Simulation summary

Formula	Symmetry	Case	measured	Functional	Remark	Ionization potential (IP) [eV]
γ-CuBr(110) surface	-	film 10.1 angstroms in thickness	-	PBEsol+D3(BJ)	-	5.05
S1 Se1 Sn1	P3m1, No. 156	2D form, 3L	-	r2SCAN meta-GGA	doubtful	6.57
Al1 As1 I1 Na1(110) surface	Fmmm, No. 69	film 14.7 angstroms in thickness	-	HSE06@PBE	-	4.62
O4 Si1 Ti1(100) surface	Cmmm, No. 65	film 12.5 angstroms in thickness	-	DFT (PBE)	-	7.54
Pb5 Se3 Te2(100) surface	C2/m, No. 12	film 19.1 angstroms in thickness	-	DFT-LDA	-	4.93
Ba1 Ca2 S3(11-20) surface	P-3m1, No. 164	film 4.1 angstroms in thickness	-	HSE06@PBE	-	5.33
Bi1 Sb1 Se3(010) surface	Cc, No. 9	film 11.2 angstroms in thickness	-	DFT (PBE)	-	4.66
RbO3Br	R3m	(11-20) surface, 12.3 Å film	-	WC	-	6.61
γ-InSe	R3m	sheet, 3 layers	-	HSE06@PBE	-	5.81
C1 Si1(10-10) surface	P63/mmc, No. 194	film 5.0 angstroms in thickness	C1 Si1 (phase not stated): ionisation energy = 6.46 eV (p-type; sum of electron affinity and band gap)	DFT (PBE)	-	5.80
Ga1 In1 Se1 Te1	R3m, No. 160	2D form, 1-layer	-	r2SCAN+rVV10	doubtful	5.16
Bi1 S2(001) surface	C2/m, No. 12	film 22.0 angstroms in thickness	-	DFT (PBEsol)	-	5.02
ceria (CeO2)	-	(111) surface, film 6.3 angstroms in thickness	CeO2 (Fm-3m): ionisation energy = 7.7 eV (film, (111) face, photoelectron spectroscopy)	HSEsol	-	7.21
As2 Te3	C2/m, No. 12	2D form, 2L	-	PBE+D3(BJ)	-	4.69
ZrPtS2Se2	Pm	sheet, 1 layer	-	PBE+D3(BJ)	doubtful	5.25
Se3 Si1 Zn1(11-20) surface	R3c, No. 161	film 12.9 angstroms in thickness	-	DFT (PBE)	doubtful: the cells may differ in a second way, such as a distortion that only some of them made, so their differences needn't come from the stated change	5.75
1T-SnSe2	P-3m1	sheet, 3 layers	-	PBE+D3(BJ)	-	5.90
Hf2 S6 Ti1	C2/m, No. 12	2D form, 2L	-	DFT-LDA	-	6.35
diamond cubic Si(110) surface	Fd-3m, No. 227	H-passivated thin film, t = 3.8 Å	-	HSE06@PBE	-	5.51
Mg5CdO6	C2/m	(100) surface, 13.9 Å film	-	DFT (PBE)	-	4.42
Hf1 O4 Sn1(100) surface	Cmmm, No. 65	film 10.3 angstroms in thickness	-	DFT (PBE)	-	7.25
In1 Sb1 Se3	R3m, No. 160	2D form, 1-layer	-	DFT-LDA	doubtful	5.89
Hf2 In2 O7(010) surface	C2/m, No. 12	film 13.5 angstroms in thickness	-	DFT (PBEsol)	-	7.02
Bi2 Sb2 Se3 Te3	C2/m, No. 12	2D form, 1-layer	-	PBE+D3(BJ)	-	5.25
In2GaSe2S	-	sheet	-	SCAN	doubtful	6.19
theta-Al2O3(001) surface	-	film 10.9 angstroms in thickness	-	DFT (PBEsol)	-	6.64
Mg1 N2 Si1(11-20) surface	R3m, No. 160	film 9.3 angstroms in thickness	-	r2SCAN meta-GGA	-	4.93
Bi2 S1 Sb2 Se1 Te4	-	2D form	-	DFT (PBE)	-	5.19
Al1 As5 Ga2 In2(11-20) surface	R3m, No. 160	film 4.2 angstroms in thickness	-	r2SCAN meta-GGA	-	5.54
rhombohedral Al4C3(11-20) surface	-	film 5.0 angstroms in thickness	-	HSE06+D3(BJ)	-	5.06
Y2ScInN4	C2/m	(010) surface, 6.7 Å film	-	r2SCAN+D3(BJ)-ATM	-	3.76
SbAsP2	P1	sheet, 2 layers	-	PBE+D3(BJ)	doubtful	3.70